Simulation summary

Ba2O6RuZn [Fm-3m, cubic], -1% uniaxial strain along [111] | v2-sregTM (remark: not the ground state) | electronic density of states near the Fermi level (within about 0.2 eV) 0.500 states/eV per atom | spin polarisation in the vicinity of the Fermi level 99.68 % | max. atomic spin moment ms 1.284 Bohr magnetons
In2Bi [P63/mmc] | TM | electronic density of states near the Fermi level (within about 0.2 eV) 0.378 states/eV per atom
Hf2AlSi2 [Immm] | MS-PBEl | electronic density of states near the Fermi level (within about 0.2 eV) 0.393 states/eV per atom
In2ZnZr [I4/mmm, tetragonal] | vdW-DF2 | electronic density of states near the Fermi level (within about 0.2 eV) 0.836 states/eV per atom | mean Fermi velocity ⟨vF⟩ 4.180 10⁵ m/s
ω-Nb [P6/mmm], -1.5% uniaxial strain along [1-100] | r2SCAN+rVV10 | electronic density of states near the Fermi level (within about 0.2 eV) 0.958 states/eV per atom | mean Fermi velocity ⟨vF⟩ 4.600 10⁵ m/s | strain energy Es 2.758 meV per atom | uniaxial stress (+ tensile, − compressive) -2.968 GPa
CNNb2Ru2 [Imm2, orthorhombic] | HSE12s+SOC | electronic density of states near the Fermi level (within about 0.2 eV) 0.649 states/eV per atom
Al2Cu2HfPd2Ti [P-4m2, tetragonal] | HSE | electronic density of states near the Fermi level (within about 0.2 eV) 0.315 states/eV per atom
Cu2Sb (dicopper antimonide) [Fm-3m, cubic], on the lattice of Rh2Sb | GGA-PBEsol | electronic density of states near the Fermi level (within about 0.2 eV) 0.358 states/eV per atom | mean Fermi velocity ⟨vF⟩ 9.387 10⁵ m/s
FeB2 (iron diboride) [Pmmn, orthorhombic] | MS-B86bl | electronic density of states near the Fermi level (within about 0.2 eV) 0.242 states/eV per atom
MnNiO2 [Cmmm], at 8 GPa | r²SCAN | electronic density of states near the Fermi level (within about 0.2 eV) 0.425 states/eV per atom | spin polarisation in the vicinity of the Fermi level 28.46 % | max. atomic spin moment ms 4.267 Bohr magnetons
D022-Mn3Ga [I4/mmm], -1% uniaxial strain along [001] | r2SCAN+rVV10 | electronic density of states near the Fermi level (within about 0.2 eV) 0.519 states/eV per atom | mean Fermi velocity ⟨vF⟩ 3.377 10⁵ m/s | spin polarisation in the vicinity of the Fermi level -68.16 % | max. atomic spin moment ms 3.697 Bohr magnetons | strain energy Es 0.547 meV per atom | uniaxial stress (+ tensile, − compressive) -1.260 GPa [experiment: unstrained Mn3Ga (I4/mmm): ordered moment = 3 μB (powder, for Mn, neutron diffraction)]
GeV [P213, cubic] | GGA-PBEsol | electronic density of states near the Fermi level (within about 0.2 eV) 0.530 states/eV per atom
MgTi5 [P-6m2] | MS-PBEl | electronic density of states near the Fermi level (within about 0.2 eV) 0.928 states/eV per atom
F5HgK2 [P4/mmm, tetragonal] | HSE | electronic density of states near the Fermi level (within about 0.2 eV) 0.447 states/eV per atom
NiPdPt8 [P4/m, tetragonal], -1.6% biaxial strain in the (001) plane | HSE | electronic density of states near the Fermi level (within about 0.2 eV) 0.521 states/eV per atom | spin polarisation in the vicinity of the Fermi level -34.84 % | max. atomic spin moment ms 1.448 Bohr magnetons
BaMn2Sn2 [I4/mmm, tetragonal], +0.75% shear strain between [100] and [001] | HISS | electronic density of states near the Fermi level (within about 0.2 eV) 0.109 states/eV per atom | max. atomic spin moment ms 4.649 Bohr magnetons | strain energy Es 0.188 meV per atom | shear stress τ 0.293 GPa
LaLu2Zn [P4mm, tetragonal], on the lattice of LaSc2Zn | AM05 | electronic density of states near the Fermi level (within about 0.2 eV) 0.996 states/eV per atom | mean Fermi velocity ⟨vF⟩ 3.160 10⁵ m/s
AgAl6Cu [Fm-3m, cubic] | HSE (remark: doubtful) | electronic density of states near the Fermi level (within about 0.2 eV) 0.333 states/eV per atom
Co2Si2Ti [I4/mmm, tetragonal] | HISS+SOC | electronic density of states near the Fermi level (within about 0.2 eV) 0.316 states/eV per atom
Nb2TaW5 [I4/mmm, tetragonal], on the lattice of TaW5Mo2 | r²SCAN | electronic density of states near the Fermi level (within about 0.2 eV) 0.429 states/eV per atom
Al2AsGa2N3 [Cm, monoclinic] | rSCAN | electronic density of states near the Fermi level (within about 0.2 eV) 0.065 states/eV per atom
CoNiPt2 [P2/m, monoclinic], +1.2% biaxial strain in the (001) plane | DFT-LDA | electronic density of states near the Fermi level (within about 0.2 eV) 1.315 states/eV per atom | mean Fermi velocity ⟨vF⟩ 2.914 10⁵ m/s | spin polarisation in the vicinity of the Fermi level -64.53 % | max. atomic spin moment ms 1.810 Bohr magnetons | strain energy Es 5.625 meV per atom | direction-averaged in-plane stress σip (positive for tension) 5.865 GPa
AlSbV6 [Pm-3, cubic] | PBEsol+SOC | electronic density of states near the Fermi level (within about 0.2 eV) 1.620 states/eV per atom
MoTa3 [Immm, orthorhombic] | r²SCAN | electronic density of states near the Fermi level (within about 0.2 eV) 0.886 states/eV per atom | mean Fermi velocity ⟨vF⟩ 4.843 10⁵ m/s